Computed values

r²SCAN gives CsCl-type FeCo a largest site-resolved magnetic moment of 3.09 Bohr magnetons, a saturation magnetic polarisation J_s of 2.46 T, a magnitude of the spin polarization at the Fermi level of 18 % and an energy change from FM to the most stable non-FM ordering of 339 meV per magnetic atom. Experimentally, it has an ordered moment of 2.9 μB (for Fe, ordered alloy, neutron diffraction and magnetometer) and a saturation magnetisation of 2.433 T (wairauite). HSE06 predicts that Cu6CrO8 [Fm-3m] has a largest site-resolved magnetic moment of 2.08 Bohr magnetons, a saturation magnetic polarisation J_s of 0.00 T and an energy change from FM to the most stable non-FM ordering of -1 meV per magnetic atom. r2SCAN+U+rVV10 gives Y2CuGe4O12 [P-1] (remark: the magnetic order is undecided) a largest site-resolved magnetic moment of 0.74 Bohr magnetons, a saturation magnetic polarisation J_s of 0.05 T and an energy change from FM to the most stable non-FM ordering of 0.0 meV per magnetic atom. r²SCAN predicts that Lu2MnSn2 [P4/mbm] has a largest site-resolved magnetic moment of 4.09 Bohr magnetons, a saturation magnetic polarisation J_s of 0.00 T, a magnitude of the spin polarization at the Fermi level of 0.00 % and an energy change from FM to the most stable non-FM ordering of -14 meV per magnetic atom. r²SCAN predicts that Cr5Ga [Cmmm] has a largest site-resolved magnetic moment of 2.66 Bohr magnetons, a saturation magnetic polarisation J_s of 0.43 T and a magnitude of the spin polarization at the Fermi level of 31 %. r²SCAN gives Fe2Al3Si [Fd-3m] a largest site-resolved magnetic moment of 1.27 Bohr magnetons, a saturation magnetic polarisation J_s of 0.00 T, a magnitude of the spin polarization at the Fermi level of 0.00 % and an energy change from FM to the most stable non-FM ordering of -39 meV per magnetic atom. r2SCAN+U gives NiGeO2 [C2/m] a largest site-resolved magnetic moment of 1.67 Bohr magnetons, a saturation magnetic polarisation J_s of 0.00 T and an energy change from FM to the most stable non-FM ordering of -11 meV per magnetic atom. r2SCAN+U predicts that BaAg2MnV2O8 [P-3] (remark: the magnetic order is undecided) has a largest site-resolved magnetic moment of 4.18 Bohr magnetons, a saturation magnetic polarisation J_s of 0.30 T and an energy change from FM to the most stable non-FM ordering of 0.0 meV per magnetic atom. r²SCAN gives TiFePd6 [P4/mmm] a largest site-resolved magnetic moment of 3.64 Bohr magnetons, a saturation magnetic polarisation J_s of 0.46 T, a magnitude of the spin polarization at the Fermi level of 20 % and an energy change from FM to the most stable non-FM ordering of 8 meV per magnetic atom. r2SCAN+rVV10 gives BaMnSe3 [C2/c] a largest site-resolved magnetic moment of 3.17 Bohr magnetons, a saturation magnetic polarisation J_s of 0.00 T and an energy change from FM to the most stable non-FM ordering of -27 meV per magnetic atom. r2SCANh gives double perovskite Sr2NiWO6 [I4/m] a largest site-resolved magnetic moment of 1.71 Bohr magnetons, a saturation magnetic polarisation J_s of 0.00 T and an energy change from FM to the most stable non-FM ordering of -15 meV per magnetic atom. Measurements on Sr2NiWO6 (I4/m) find an ordered moment of 1.9 μB (for Ni, give or take 0.2, at 1.5 K, by neutron diffraction, on a powder). r²SCAN predicts that MnCo5Ga4 [R-3m] (remark: the magnetic order is undecided) has a largest site-resolved magnetic moment of 3.28 Bohr magnetons, a saturation magnetic polarisation J_s of 0.00 T, a magnitude of the spin polarization at the Fermi level of 0.00 % and an energy change from FM to the most stable non-FM ordering of -1 meV per magnetic atom. r2SCAN+U+rVV10 gives Sc3VO6 [R-3] (remark: the magnetic order is undecided) a largest site-resolved magnetic moment of 1.54 Bohr magnetons, a saturation magnetic polarisation J_s of 0.20 T and an energy change from FM to the most stable non-FM ordering of 0.0 meV per magnetic atom. r²SCAN predicts that Ni3CuN [Pm-3m] has a largest site-resolved magnetic moment of 0.31 Bohr magnetons, a saturation magnetic polarisation J_s of 0.23 T, a magnitude of the spin polarization at the Fermi level of 43 % and an energy change from FM to the most stable non-FM ordering of 9 meV per magnetic atom. r²SCAN predicts that β-V2O(PO4) [I41/amd] has a largest site-resolved magnetic moment of 1.91 Bohr magnetons, a saturation magnetic polarisation J_s of 0.65 T, a magnitude of the spin polarization at the Fermi level of 100 % and an energy change from FM to the most stable non-FM ordering of 8 meV per magnetic atom. When V2O(PO4) (C2/c) is measured, the ordered moment is 1.4 μB (single crystal, for V, 4 K, single-crystal neutron diffraction). When VP0.5O2.5 (alloy, C2/c) is measured, the saturation moment per atom is 0.0775 μB (2 K, magnetisation). HSE06 predicts that HfVF6 [Fm-3m] has a largest site-resolved magnetic moment of 2.29 Bohr magnetons, a saturation magnetic polarisation J_s of 0.00 T and an energy change from FM to the most stable non-FM ordering of -1 meV per magnetic atom. r2SCAN+U gives CdNi2TeO6 [R3] a largest site-resolved magnetic moment of 1.69 Bohr magnetons, a saturation magnetic polarisation J_s of 0.00 T and an energy change from FM to the most stable non-FM ordering of -29 meV per magnetic atom. r²SCAN predicts that Ag5V12O32 [Cm] (remark: the magnetic order is undecided) has a largest site-resolved magnetic moment of 0.17 Bohr magnetons, a saturation magnetic polarisation J_s of 0.02 T, a magnitude of the spin polarization at the Fermi level of 100 % and an energy change from FM to the most stable non-FM ordering of 0.0 meV per magnetic atom. r²SCAN predicts that Mn5Co3 [Im-3m] has a largest site-resolved magnetic moment of 3.30 Bohr magnetons, a saturation magnetic polarisation J_s of 1.67 T, a magnitude of the spin polarization at the Fermi level of 43 % and an energy change from FM to the most stable non-FM ordering of -183 meV per magnetic atom. r²SCAN predicts that Cr4Al [R-3m] has a largest site-resolved magnetic moment of 2.48 Bohr magnetons, a saturation magnetic polarisation J_s of 0.00 T and an energy change from FM to the most stable non-FM ordering of -300 meV per magnetic atom. r2SCAN+rVV10 gives Fe2AuGaTe4 [I-42m] a largest site-resolved magnetic moment of 3.23 Bohr magnetons, a saturation magnetic polarisation J_s of 0.00 T and an energy change from FM to the most stable non-FM ordering of -171 meV per magnetic atom. r²SCAN gives Gd3YO6 [R-3] a largest site-resolved magnetic moment of 6.84 Bohr magnetons, a saturation magnetic polarisation J_s of 0.00 T and an energy change from FM to the most stable non-FM ordering of -4 meV per magnetic atom. r²SCAN predicts that Ti3Zn2 [I4/mmm] (remark: the magnetic order is undecided) has a largest site-resolved magnetic moment of 0.72 Bohr magnetons, a saturation magnetic polarisation J_s of 0.11 T, a magnitude of the spin polarization at the Fermi level of 10 % and an energy change from FM to the most stable non-FM ordering of 1 meV per magnetic atom. r²SCAN gives TbCr4Al8 [I4/mmm] (remark: 4f moments left out) a largest site-resolved magnetic moment of 2.90 Bohr magnetons, a saturation magnetic polarisation J_s of 0.00 T, a magnitude of the spin polarization at the Fermi level of 0.00 % and an energy change from FM to the most stable non-FM ordering of -407 meV per magnetic atom.